With AM05, we obtain for K5AgO2Te in P4/mmm a hole effective mass (harmonic mean over directions) of 1.934 m_0.
Calculations on Ru3As7P5 in P1 (+3% uniaxial strain along [010]) with PBE0 yield a calculated energy band gap of 2.0 eV.
Calculations on Rb₂HfBr₄I₂ in C2/m (+2.4% uniaxial deformation along [010]) with PBEsol yield a volume per atom of 37 Å³/atom.
Calculations on Tl₃NbS₄ (thallium niobium sulfide) in I4̄3m with r2SCAN+rVV10 yield a formation energy from the elements of -0.8 eV atom⁻¹.
Calculations on CsRb₂NbSe₃Te in Cm (+3% uniaxial deformation along [010]) with HISS (remark: without LO-TO splitting) yield a highest phonon wavenumber at q = 0 (without LO–TO splitting) of 329 cm⁻¹.
Calculations on In₂Al₃As₃P₂ in R3m (3 GPa) with MS-B86bl yield a volume per atom of 23 Å³/atom.
Calculations on bismuth orthoniobate in Pbcn with PBEsol (remark: without LO-TO splitting) yield a highest phonon wavenumber at q = 0 (without LO–TO splitting) of 748 cm⁻¹. Measurements on BiNbO4 (Pnna) find a highest zone-centre phonon of 894 cm⁻¹ (powder, Raman scattering at room temperature).
With PBEsol, we obtain for the Y-Mg-Ag compound Y₄MgAg in P4/mmm a formation energy from the elements of -0.1 eV atom⁻¹.
Calculations on InAlO3 in Cmc21 with r2SCAN (remark: doubtful: it includes the strain energy of another functional's geometry) yield a formation energy from the elements of -2.5 eV atom⁻¹.
Calculations on MgHgS₂ (magnesium mercury sulfide) in P3m1 with HSE12 yield a calculated E_g (direct) of 1.820 eV and a hole effective mass (harmonic mean over directions) of 0.413 m_0.
With PET-OMat-S (machine-learned potential), we obtain for Rb₂CP₂ in C2/m a formation energy from the elements of -0.2 eV atom⁻¹.
Calculations on CsY2TlSe4 in P-6m2 (-0.5% uniaxial strain along [0001]) with HSE06 yield a calculated energy band gap of 2.3 eV.
With r2SCAN, we obtain for MgAl₂SeS₃ in Cm a one-third of the trace of the high-frequency dielectric tensor of 4.378 and a static refractive index n(0) averaged over directions of 2.092.
Calculations on calcium dioxide in Pa3̄ with HSE06 yield a calculated E_g (direct) of 5.552 eV.
Calculations on silicon monophosphide in P3̄m1 with LDA yield a volume per atom of 20 Å³/atom. Experimentally, SiP (Cmc21) has a volume of 20.64 Å³/atom (293 K, diffraction).
With PBEsol, we obtain for KLaBaF₆ (potassium lanthanum barium fluoride) in P6̄ (with the lattice vectors of KLaPbF₆) a mean distance to the closest neighbouring atom of 2.460 Å and an average Ba-site bond length (9 nearest neighbors) of 2.647 Å.
Calculations on Zn2IBr3 in P-4m2 with MACE-MPA-0 (machine-learned potential) yield a lowest ω_opt(Γ) (< 0 if imaginary) of -108.3 cm⁻¹.
Calculations on BaCa2Br6 in P-31m with TASK yield a calculated energy band gap of 6.9 eV.
With PET-MAD-S 1.6 (machine-learned potential), we obtain for Hf2TiSiC4 in P3m1 a Voigt–Reuss–Hill shear modulus of 65.50 GPa, a VRH-averaged elastic modulus E of 172.8 GPa, an elastic stiffness constant C11 of 249.9 GPa, an elastic stiffness constant C12 of 108.3 GPa, an elastic stiffness constant C13 of 110.3 GPa and an elastic stiffness constant C33 of 278.3 GPa.
With HSE06, we obtain for the Sr-Mg-Cd compound SrMgCd₅ in I4̄m2 a calculated energy band gap of 0.0 eV.
With r2SCAN+D3(BJ), we obtain for Br₂ICl in C2/m (+3% equibiaxial strain in (001), other strain components zero) (remark: doubtful: it relaxed to a cell whose proportions differ from the given one's by over 8%) a lowest ω_opt(Γ) (< 0 if imaginary) of 23.41 cm⁻¹.
Calculations on Sn₂TiTe₆ (tin titanium telluride) in C2/m with r2SCAN+rVV10 yield a formation energy from the elements of -0.3 eV atom⁻¹.
With PBEsol, we obtain for RbCsNa₂SeS in Imm2 a formation energy from the elements of -1.1 eV atom⁻¹.
Calculations on hcp elemental ruthenium (+3% uniaxial deformation along [0001]) with r2SCAN yield a density of states within about 0.2 eV of the Fermi energy of 0.809 states/eV per atom, an average Fermi velocity of 6.600 10⁵ m/s and a longitudinal stress in uniaxial tension (+) or compression (−) of 17.38 GPa.